Benchmark for half-Heusler LiZnAs (F-43m)

Static dielectric constant
- calculated, hybrid DFT (HSE06): 15.8
- calculated, DFT (r2SCAN): 15.9
- experiment: 10 (zincblende)

Electron mobility at 300 K
- calculated, PBEsol on HSE06 bands + spin-orbit coupling: 798.2 cm²/(V s)
- experiment: 4.8 cm²/(V s)

Lattice constant a
- calculated, DFT (PBEsol): 5.882 Å
- calculated, DFT (PBE): 5.972 Å
- calculated, hybrid DFT (HSE06): 5.932 Å
- calculated, DFT (LDA): 5.796 Å
- calculated, DFT (r2SCAN): 5.906 Å
- experiment: 5.91 Å (C1)

Hole mobility at 300 K
- calculated, PBEsol on HSE06 bands + spin-orbit coupling: 203.8 cm²/(V s)
- experiment: 30 cm²/(V s) (1e+17 carriers per cm³, 295 K, Hall mobility, Hall effect)

Band gap
- calculated, GW (G₀W₀@r2SCAN): 1.71 eV
- calculated, PBEsol+U: 0.85 eV
- calculated, GW (G₀W₀@PBEsol): 1.41 eV
- calculated, DFT (LDA): 0.76 eV
- calculated, GW (G₀W₀@LDA): 1.22 eV
- calculated, DFT (PBE): 0.53 eV
- calculated, DFT (r2SCAN): 1.22 eV
- calculated, mBJ: 1.76 eV
- calculated, GLLB-SC: 1.21 eV
- calculated, hybrid DFT (HSE06): 1.59 eV
- calculated, DFT (PBEsol): 0.68 eV
- calculated, GW (G₀W₀@HSE06): 1.74 eV
- calculated, rSCAN: 1.01 eV
- calculated, GW (G₀W₀@PBE): 1.43 eV
- experiment: 1.51 eV (300 K, optical absorption edge)
- experiment: 1.5 eV (direct)

Density
- calculated, DFT (LDA): 4.986 g/cm³
- calculated, DFT (PBEsol): 4.805 g/cm³
- calculated, r2SCAN+rVV10: 4.81 g/cm³
- calculated, hybrid DFT (HSE06): 4.68 g/cm³
- calculated, DFT (PBE): 4.592 g/cm³
- calculated, DFT (r2SCAN): 4.75 g/cm³
- calculated, HSEsol: 4.83 g/cm³
- calculated, r2SCANh: 4.75 g/cm³
- experiment: 4.58 g/cm³ (zincblende)